DFT results

[vdW-DF-cx] KEuGeS4 (P21): average volume per atom = 25.2 Å³/atom [experiment: volume = 25.33 Å³/atom (167 K, diffraction)]
[DFT (r2SCAN)] D024 TiPd3: average volume per atom = 14.8 Å³/atom [experiment: TiPd3 (Pm-3m): volume = 13.94 Å³/atom (diffraction)]
[revTPSS] hexagonal La2O2S: average volume per atom = 19.7 Å³/atom [experiment: volume = 19.70 Å³/atom (diffraction)]
[r2SCAN+D4] zinc-blende BP (F-43m): average volume per atom = 11.6 Å³/atom [experiment: volume = 11.77 Å³/atom (diffraction)]